Calculated properties

## TaPd2Ni in I4/mmm
DFT-PBEsol results
heat of formation: -0.44 eV atom⁻¹

## Al$_{3}$Cu$_{2}$Co$_{2}$ in C2/m, no. 12
DFT (LDA) results
remark: doubtful: it includes the strain energy of another functional's geometry
heat of formation: -0.22 eV atom⁻¹

## CsNaTlBi in R3m
MACE-MPA-0 (machine-learned potential) results
heat of formation: -0.28 eV atom⁻¹

## Na$_{2}$TeO$_{4}$ in I4/mmm, no. 139
DFT-PBEsol results
heat of formation: -1.41 eV atom⁻¹
lab value: Na2TeO4 (phase not stated): formation enthalpy = -313 kcal/mol (298 K)

## MoPd in Pmma, no. 51
RPA@r2SCAN results
heat of formation: -0.06 eV atom⁻¹

## CaTaN$_{2}$ in I4$_{1}$/amd, no. 141
PET-OMAD-S (machine-learned potential) results
heat of formation: -1.26 eV atom⁻¹
lab value: CaTaN2 (R-3m): formation enthalpy = -643.7 kJ/mol (powder, high-temperature oxide melt drop solution calorimetry)

## MnVB$_{6}$ in Cm, no. 8
DFT-HSE06 results
heat of formation: -0.23 eV atom⁻¹

## Y3PS2 in C2/c
DFT-r2SCAN results
heat of formation: -2.21 eV atom⁻¹

## Ca$_{8}$Zn$_{6}$AlCd in Cmmm, no. 65
PET-OMat-S (machine-learned potential) results
heat of formation: -0.25 eV atom⁻¹

## Cs2RhCl5 in P4/mmm
DFT-r2SCAN results
heat of formation: -1.57 eV atom⁻¹

## CrHgO2 in R-3m
DFT-r2SCAN results
heat of formation: -1.60 eV atom⁻¹

## CoCu2Al4 in C2/m
DFT-HSE06 results
heat of formation: -0.02 eV atom⁻¹

## V$_{2}$MnAl in P4$_{2}$/mmc, no. 131
PET-OMat-S (machine-learned potential) results
heat of formation: -0.19 eV atom⁻¹

## In$_{3}$P$_{2}$As in I4/mmm, no. 139
DFT-r2SCAN results
heat of formation: -0.10 eV atom⁻¹

## In2TiF6 in P-3m1
DFT-PBEsol results
heat of formation: -2.65 eV atom⁻¹

## LaPt in P6$_{3}$/mmc, no. 194
MACE-MPA-0 (machine-learned potential) results
heat of formation: -1.13 eV atom⁻¹
lab value: LaPt (Cmcm): formation enthalpy = -199 kJ/mol (298 K, high temperature calorimetry)